crystal; space group; system; theory; remark; result; experiment
PuSb; P4/mmm; -; DFT-PBEsol; -; "density of states N(E) averaged over approximately EF ± 0.2 eV 2.380 states/eV per atom; mean Fermi speed 1.340 10⁵ m/s; spin polarisation near the Fermi level 81.81 %; largest local spin magnetic moment μ_spin 5.268 μ_B; E − E(Pm-3m) -48.96 meV per atom"; PuSb (Fm-3m): ordered moment 0.75 μB (single crystal, for Pu, neutron diffraction)
4H-SiC; P63mc; +1.5% shear strain between [1-100] and [11-20]; GW (G₀W₀@r2SCAN); -; theoretical band-gap energy 3.2 eV; unstrained SiC (4H, P63mc): band gap 3.26 eV (indirect)
C5H4N2O2; P21/m; -; HSE06+D3(BJ); -; theoretical lowest direct band-gap energy E_dir 4.362 eV; -
CoF6GaIn; C2; -; DFT-r2SCAN; doubtful: two programs disagree under PBEsol; theoretical band-gap energy 1.9 eV; -
AgAlMg2Te4; I-42m; biaxially strained by -1.5% in the (100) plane, cell otherwise fixed; DFT-PBEsol; -; "hole effective mass mh* harmonically averaged over directions 0.376 mₑ; strain energy Es 4.155 meV per atom; mean biaxial stress (tension positive) -1.438 GPa"; -
Mg3CdO4; Pmmm; -; DFT-PBEsol; -; hole effective mass mh* harmonically averaged over directions 1.212 mₑ; -
Ti2Ag3; I4/mmm; at 10 GPa; DFT-PBEsol; -; magnetic moment 0.2 μ_B/atom; -
Sc5Bi4S; I4/mmm; -; r2SCAN+SOC; doubtful: it includes the strain energy of another functional's geometry; E_f -1.0 eV atom⁻¹; -
coesite (O2Si); C2/c; -; MACE-MPA-0 (machine-learned potential); -; E_f -2.9 eV atom⁻¹; formation enthalpy -216.4 kcal/mol (coesite)
As6La5Y; C2/m; -; MS-PBEl; -; density of states N(E) averaged over approximately EF ± 0.4 eV 0.111 states/eV per atom; -
EuFO; R-3m; -; DFT-PBEsol; -; magnetic moment 2.0 μ_B/atom; -
FeMn3Nb4; Pmmm; -; DFT-PBEsol; -; magnetic moment 0.1 μ_B/atom; -